DFT results

We ran PET-OMat-S (machine-learned potential) on MnFe$_3$Pd$_2$Co$_2$ (P4mm) and found that its elastic modulus C$_{44}$ is 99.14 GPa, its ν$_{VRH}$ is 0.317, its speed of sound (longitudinal, polycrystalline) is 5.338 km/s, its transverse elastic wave velocity in the polycrystal is 2.763 km/s and its elastic Debye temperature θ$_D$ is 392.6 K.
We ran DFT-LDA on TaZrTe4 (P2/m) and found that its electronic density of states near the Fermi level (within about 0.2 eV) is 0.539 states/eV per atom.
We ran PBE+D3(BJ) on W$_3$MoSe$_8$ (Pmm2) ((010) plane strained biaxially by -0.75%) and found that its orientationally averaged effective hole mass (harmonic average) is 0.907 m0, its strain energy per atom is 1.794 meV/atom and its avg. in-plane stress (+ = tension) is -1.784 GPa.
We ran GGA-PBE on RuAuAg$_2$ (Pmm2) and found that its formation energy per atom is 0.3 eV per atom.
When Cd5Zn3Te8 (Cm) is calculated with PET-OMAD-S (machine-learned potential) (remark: without LO-TO splitting), the highest optical phonon frequency at Γ is 183 cm-1.
When AgAlTe$_2$ (Amm2) is calculated with rev-vdW-DF2, the electronic density of states near the Fermi level (within about 0.2 eV) is 0.241 states/eV per atom and the avg. Fermi velocity v$_F$ is 9.087 10⁵ m/s.
When NaLaTi$_2$O$_6$ (I$\bar{4}$2m) ((001) plane strained biaxially by -2.4%) is calculated with HSE, the computed E$_{gap}$ is 3.6 eV.
We ran DFT-LDA on Mo2SSe3 (P3m1) (+2.4% uniaxial strain along [0001]) and found that its computed E$_{gap}$ is 0.6 eV.
When beta-tridymite SiO$_2$ (-2.4% [11$\bar{2}$0] uniaxial strain) is calculated with PBE0@PBE, the computed E$_{gap}$ is 7.9 eV. Experiment gives unstrained SiO2 (phase not stated) a band gap of 8.8 eV (approximate value).
When HfTiTaN3 (P-3m1) is calculated with DFT-LDA, the lattice parameter a is 3.064 angstrom, the c-axis lattice parameter is 15.02 angstrom, the ρ is 12.22 g/cm3, the average nearest-neighbor distance is 2.153 angstrom, the shortest center-to-vertex distance in the Ta coordination polyhedron is 2.163 angstrom and the maximum distance from Ta to its first-shell neighbors is 2.182 angstrom.
When KNaGeAs$_2$ (Ima2) ((001) plane strained biaxially by -0.5%) is calculated with GGA-PBEsol, the computed E$_{gap}$ is 0.6 eV.
We ran r²SCAN on cubic Ba₂SnRuO₆ (Fm3̄m) and found that its net magnetization is 0.2 μ_B/atom.
When In4GaP5 (Imm2) (-3.6% uniaxial strain along [001], other dimensions held) is calculated with MACE-MPA-0 (machine-learned potential), the strain energy per atom is 10.41 meV/atom and the uniaxial stress (+ tensile, − compressive) is -3.754 GPa.
When Hf$_3$TiSe$_8$ (C2/m) is calculated with vdW-DF-cx, the computed E$_{gap}$ is 0.0 eV.
We ran GGA-PBEsol on HfWTa2Si4 (Pm) and found that its electronic density of states near the Fermi level (within about 0.2 eV) is 0.483 states/eV per atom.
We ran PET-OMat-S+D3(BJ) (machine-learned potential) on SnGeSe$_4$ (I$\bar{4}$) ((001) plane strained biaxially by +0.75%) (remark: doubtful: it relaxed to a cell whose proportions differ from the given one's by over 8%) and found that its strain energy per atom is 0.158 meV/atom and its avg. in-plane stress (+ = tension) is 0.117 GPa.
We ran DFT-LDA on ZrNbTi$_2$Si$_4$ (Cmmm) and found that its computed E$_{gap}$ is 0.0 eV.
We ran GGA-PBEsol on hexagonal NiSe and found that its electronic density of states near the Fermi level (within about 0.2 eV) is 0.633 states/eV per atom.
When white tin (Sn) (+2% (001) biaxial strain, out-of-plane dimension fixed) is calculated with GGA-PBE, the electronic density of states near the Fermi level (within about 0.2 eV) is 0.533 states/eV per atom, the avg. Fermi velocity v$_F$ is 12.01 10⁵ m/s and the avg. in-plane stress (+ = tension) is 2.075 GPa.
We ran GGA-PBEsol on CsCl-type PdMn ((110) plane strained biaxially by +3%) and found that its mean atomic volume is 15 Å³ per atom. Measurements on unstrained PdMn (Pm-3m) find a volume of 15.63 Å³/atom (diffraction).
We ran r²SCAN on Hf$_2$SSe$_3$ (P$\bar{3}$m1) (P$\bar{3}$m1 ordering, 25% unlike pairs) and found that its electron band mass is 0.47 m0.
When an isolated sheet of GaTe (under an in-plane biaxial strain of +6%) is calculated with GGA-PBEsol, the strain energy per atom is 51.68 meV/atom and the average in-plane stress (tensile positive) is 3.424 N/m.
When HfZrO$_4$ (Pmmn) (+1% [100] uniaxial strain) is calculated with GW (G0W0@PBE), the computed E$_{gap}$ is 5.8 eV.
We ran GGA-PBE on PtNiGeSi (Pm) and found that its lattice parameter a is 4.993 angstrom, its lattice parameter b is 3.402 angstrom, its c-axis lattice parameter is 6.709 angstrom, its ρ is 10.33 g/cm3, its average nearest-neighbor distance is 2.422 angstrom and its β (conventional cell) is 90.33 °.